* GaB2N2P (space group I-4m2): DFT-PBEsol (remark: without LO-TO splitting) maximum zone-center phonon frequency (no LO-TO splitting) 928 cm-1
* high-pressure clinoenstatite (magnesium metasilicate), -2.25% biaxial strain in the (001) plane: PET-OMat-S (machine-learned potential) (remark: without LO-TO splitting) maximum zone-center phonon frequency (no LO-TO splitting) 1050 cm-1; vs lab value: unstrained MgSiO3 (R-3): highest zone-centre phonon = 802 cm⁻¹ (powder, 293 K, Raman spectroscopy)
* AlB4As5 (space group R3m): TM electronic DOS in a window of about ±0.2 eV centered on the Fermi energy 0.099 states/eV per atom
* Mn3Si (space group Pm-3m): DFT-HSE06 electronic DOS in a window of about ±0.2 eV centered on the Fermi energy 0.580 states/eV per atom, spin polarisation of the electronic states near the Fermi level -55.16 %, highest spin moment of any atom 4.219 Bohr magnetons; vs lab value: Mn3Si (Heusler type, Fm-3m): ordered moment = 2 μB (for Mn, Mn I site, approximate)